How well do first-principles methods describe antiperovskite La3InC?

### Lattice constant a
| source | value | notes |
|---|---|---|
| measured | 5.2 Å | powder X-ray diffraction |
| measured | 5.197 Å | - |
| DFT-PBEsol | 5.166 Å | calculated |
| DFT-PBE | 5.243 Å | calculated |
| DFT-r2SCAN | 5.255 Å | calculated |